{"formula": "Sc3RuIr2Al3", "sg": "P-62m", "case": "-3.6% uniaxial strain along [0001]", "xc": "BLYP", "density of states within about 0.2 eV of the Fermi level [states/eV per atom]": 0.783}
{"formula": "Hf2TaSe3Te3", "sg": "P3m1", "xc": "r2SCAN+rVV10", "formation energy [eV per atom]": -1.0}
{"formula": "ordered Na0.25Li0.75AuBr2", "sg": "R-3m", "case": "+2.4% biaxial strain in (0001), no Poisson relaxation", "xc": "HSE06 hybrid DFT", "calculated band gap [eV]": 4.0}
{"formula": "ordered SrSe0.25Te0.75", "sg": "Cmmm", "case": "uniaxial [100] strain of +2.4%, laterally clamped", "xc": "HSE06 hybrid DFT", "calculated band gap [eV]": 2.5}
{"formula": "carbon disulfide", "sg": "Cmce", "observed": "a = 6.344, b = 5.524, c = 8.997 Å (single crystal, 143 K, single-crystal X-ray diffraction, on the paper's own axes), density 1.554 g/cm³", "xc": "HSE06+D3", "lattice constant a [Å]": 6.640, "lattice constant b [Å]": 5.570, "density [g/cm³]": 1.427, "mean distance to the nearest neighbour [Å]": 1.542, "shortest distance from C to its first shell of neighbours [Å]": 1.542, "longest distance from C to its first shell of neighbours [Å]": 1.542}
{"formula": "ScInAlN3", "sg": "P3m1", "case": "-1.2% uniaxial strain along [0001]", "xc": "HSE06 hybrid DFT", "calculated smallest direct gap [eV]": 2.032}
{"formula": "LuMn2Ge2", "sg": "I4/mmm", "xc": "r2SCAN meta-GGA", "magnetic moment [μB per atom]": 1.4}
{"formula": "NiMo8", "sg": "I4/mmm", "xc": "HSE06 hybrid DFT", "density of states within about 0.2 eV of the Fermi level [states/eV per atom]": 0.594}
{"formula": "ordered CuSbSe0.75S0.25Te", "sg": "Pm", "case": "-3% equibiaxial strain in (001)", "xc": "r2SCANh", "calculated band gap [eV]": 1.0}
{"formula": "MgLa2SnO6", "sg": "R-3", "xc": "DFT (PBEsol)", "formation energy [eV per atom]": -2.9}
{"formula": "PuGa2", "sg": "P6/mmm", "case": "+0.75% equibiaxial strain in (11-20)", "xc": "DFT (PBEsol)", "volume [Å³ per atom]": 19}
{"formula": "Au5Zn", "sg": "P-62m", "case": "uniaxial strain ∥ [0001]: -1.5%", "xc": "TM", "density of states within about 0.2 eV of the Fermi level [states/eV per atom]": 0.275}
{"formula": "BaAlO3", "sg": "Pm-3m", "xc": "r2SCAN meta-GGA", "volume [Å³ per atom]": 12}
{"formula": "gold monosulfide", "sg": "P63/mmc", "xc": "MACE-MPA-0 (machine-learned potential)", "remark": "doubtful: it includes the strain energy of another functional's geometry", "formation energy [eV per atom]": 0.3}
{"formula": "NaAc2FeO6", "sg": "Fm-3m", "xc": "r2SCAN meta-GGA", "remark": "not the ground state", "largest spin moment on one atom [μB]": 2.481}
{"formula": "Ga8Bi4As3Sb", "sg": "P3m1", "xc": "PET-OMAD-S (machine-learned potential)", "shear modulus (Hill average) [GPa]": 20.93, "Young's modulus (Hill average) [GPa]": 54.56, "elastic constant C11 [GPa]": 74.37, "elastic constant C12 [GPa]": 35.43, "elastic constant C13 [GPa]": 24.95, "elastic constant C33 [GPa]": 98.41}
{"formula": "NiAg2Mn2O6", "sg": "R3", "xc": "HSE06 hybrid DFT", "largest spin moment on one atom [μB]": 2.982}
{"formula": "Zr3Co4Ge4", "sg": "Immm", "xc": "PET-OMat-S (machine-learned potential)", "shear modulus (Hill average) [GPa]": 86.67, "Young's modulus (Hill average) [GPa]": 219.9, "Poisson's ratio (Hill average)": 0.269, "longitudinal speed of sound in a polycrystal [km/s]": 5.844, "transverse speed of sound in a polycrystal [km/s]": 3.287, "elastic Debye temperature [K]": 441.0}
{"formula": "VIr4Pd3", "sg": "I4/mmm", "case": "on the lattice of VIr4Ni3", "xc": "HSEsol", "density of states within about 0.2 eV of the Fermi level [states/eV per atom]": 0.562}
{"formula": "C4H12Br4FeP", "sg": "F-43m", "case": "+2% biaxial strain in the (001) plane, other dimensions held", "xc": "SevenNet-l3i5+D3(BJ) (machine-learned potential)", "remark": "without LO-TO splitting", "highest zone-center phonon [cm⁻¹]": 3045}
{"formula": "elpasolite Cs2KGaF6", "xc": "HSE06 hybrid DFT", "volume [Å³ per atom]": 19}
{"formula": "Hf3RhFe2Al3", "sg": "P-62m", "xc": "MACE-MPA-0 (machine-learned potential)", "volume [Å³ per atom]": 16}
{"formula": "beta-acetonitrile (C2H3N)", "xc": "r2SCAN+D4", "calculated band gap [eV]": 6.9}
{"formula": "SrCuF6", "sg": "R-3m", "xc": "r2SCAN meta-GGA", "remark": "doubtful: it includes the strain energy of another functional's geometry", "formation energy [eV per atom]": -2.4}